Simulation summary

Calculations on Ge$_3$Si [P-4m2] with GGA-PBEsol yield a computed bandgap of 0.21 eV.

Calculations on Hf3NbO8 [I-42m] with r²SCAN (remark: doubtful) yield a DOS within ~0.4 eV of E$_F$ of 0.330 states/eV per atom.

With SCAN, we obtain for PdNi [P-6m2] a DOS within ~0.4 eV of E$_F$ of 1.146 states/eV per atom, a spin polarization near E$_F$ of -75.01 % and a largest on-site spin moment of 0.972 μB.

With GGA-PBE, we obtain for CuGaSSe [P3m1] a volume per atom of 21.5 Å^3/atom.

Calculations on CoC2N2S2 [C2/m] with r²SCAN+rVV10 yield a largest on-site spin moment of 0.906 μB. Experiment gives CoC2N2S2 (C2/m) an ordered moment of 3.02 μB (for Co, 1.5 K, neutron powder diffraction).

Calculations on a neutral Ga-on-P antisite (next to 4 Ga) in InGa2P3 [P63mc] (36-atom cell, from the pure elements) with r²SCAN+D3(BJ) (remark: doubtful: it includes the strain energy of another functional's geometry) yield an E$_f$ of 2.61 eV.

With optB86b-vdW, we obtain for Pt$_2$Si (diplatinum silicide) [I4/mmm] a volume per atom of 15.6 Å^3/atom. As measured, Pt2Si (I4/mmm) has a volume of 15.49 Å³/atom (diffraction).

With GGA-PBE, we obtain for TaNbC$_2$ [P-6] (remark: doubtful: the cell's symmetry or starting geometry may have kept it from a lower structure) a DOS within ~0.4 eV of E$_F$ of 0.586 states/eV per atom.

With GGA-PBE, we obtain for the (100) surface of tetragonal molybdenum dioxide (slab thickness = 9.3 Å) an average nearest-neighbor distance of 1.943 angstrom, a distance between the top and bottom atomic planes of the slab of 9.028 angstrom and a closest atom–atom distance of 1.888 angstrom.

Calculations on the (10-10) surface of NaSrP [P-62m] (slab thickness = 6.7 Å) with GGA-PBEsol yield an ionization potential of 2.84 eV.

With GGA-PBEsol, we obtain for N substituting for O (next to 1 Ge and 2 Si) in GeSiO4 [Pmn21] (12.5% N) a computed largest E$_g$ near the Fermi energy of 1.512 eV and a computed occupied-unoccupied gap of 0.258 eV.

With PET-OMAD-S (machine-learned potential), we obtain for CdZn4S5 [I-4m2] a bulk modulus K of 72 GPa.

With PET-OMAD-S (machine-learned potential), we obtain for Sc$_3$In$_2$GaN$_6$ [C2/m] a bulk modulus K of 195 GPa.

With GGA-PBEsol, we obtain for the (10-10) surface of hexagonal rhenium diboride [P6$_3$/mmc] (slab thickness = 7.5 Å) a workfunction of 4.95 eV.

Calculations on a V$_{H}^{×}$ center in ThCu$_2$H$_2$ [P6/mmm] (pure-element reservoirs, 30-atom supercell) with DFT-LDA (remark: doubtful: it includes the strain energy of another functional's geometry) yield an E$_f$ of 0.74 eV.

Calculations on BaSr$_5$GaBiO$_2$ [P4/mmm] with r²SCAN+rVV10 yield a volume per atom of 27.4 Å^3/atom.

Calculations on the (11-20) surface of MnZnS$_2$ [P3m1] (slab thickness = 5.8 Å) with GGA-PBEsol (remark: not the ground state) yield a magnetization M of 1.25 μ_B/atom.

With GGA-PBEsol, we obtain for thortveitite (scandium disilicate) [C2/m] an a of 6.479 angstrom, a b of 8.488 angstrom, a lattice parameter c of 4.695 angstrom, a crystal density of 3.402 g/cc, an average nearest-neighbor distance of 1.713 angstrom and a lattice parameter β (conventional cell) of 102.7 deg. Measurements on Sc2Si2O7 (C2/m) find a = 6.505, b = 8.501, c = 4.68 Å (295 K, powder X-ray diffraction, on the paper's own axes) and a density of 3.3 g/cm³ (thortveitite).

With HSE, we obtain for a sheet of SnPtSe4 [P2/c] (2 layers) an E$_{vac}$ − E$_{CBM}$ of 4.65 eV.

With GGA-PBEsol, we obtain for the (110) surface of Ti$_2$AgCu [P4mm] (slab thickness = 6.7 Å) an average nearest-neighbor distance of 2.606 angstrom, a distance between the top and bottom atomic planes of the slab of 4.530 angstrom and a closest atom–atom distance of 2.490 angstrom.

With rVV10, we obtain for the (110) surface of TiAuCu2 [P4/mmm] (8.9 Å film) (remark: doubtful: it includes the strain energy of another functional's geometry) a surface energy γ of 1.42 J/m2.

Calculations on the (010) surface of Ga$_2$AlAs$_3$ [Imm2] (slab thickness = 18.3 Å) with PBE+D3 yield an E$_{vac}$ − E$_{CBM}$ of 4.10 eV.

Calculations on a Br$_{S}$ center (site 1 of 2) in Mg$_2$Hg$_2$SeS$_3$ [Fmm2] (substituted fraction x = 1/12) with GGA-PBEsol yield a substitution energy of 0.30 eV.

Calculations on the (001) surface of ScLuO$_3$ [C2/m] (slab thickness = 5.9 Å) with LAK yield an E$_{vac}$ − E$_{CBM}$ of 2.35 eV.

With PBE+D3(BJ), we obtain for an atomically thin sheet of Sb$_2$SSeI$_2$ [Pmc2$_1$] (2 monolayers) an E$_{vac}$ − E$_{CBM}$ of 4.58 eV.

With GGA-PBEsol, we obtain for the (100) surface of Pt$_2$GeSi [Pmn2$_1$] (slab thickness = 5.4 Å) a workfunction of 4.84 eV.

Calculations on the (100) surface of NiAgCu$_2$ [I-4m2] (slab thickness = 7.4 Å) with r²SCAN yield a DOS within ~0.2 eV of E$_F$ of 0.550 states/eV per atom.

Calculations on a V$_{In}^{×}$ center (site 1 of 3) in In$_3$GaAl$_2$Sb$_6$ [P3m1] (pure-element reservoirs, 36-atom supercell) with DFT-LDA (remark: doubtful: it includes the strain energy of another functional's geometry) yield an E$_f$ of 2.39 eV.

Calculations on Hf2Se3S [Cm] with PBE+D3(BJ) yield a volume per atom of 23.6 Å^3/atom.

Calculations on LaSO [Cmce] with GGA-PBEsol yield a volume per atom of 18.9 Å^3/atom. Measurements on LaSO (Cmce) find a volume of 19.43 Å³/atom (diffraction).

Calculations on In$_4$Te$_3$S [Pm] with MACE-MPA-0+D3(BJ) (machine-learned potential) yield a volume per atom of 33.4 Å^3/atom.

With DFT-LDA, we obtain for a V$_{S}^{×}$ center in pyrite-type ruthenium disulfide (ruthenium-rich, 24 atoms/cell) (remark: doubtful: it includes the strain energy of another functional's geometry) an E$_f$ of 3.34 eV.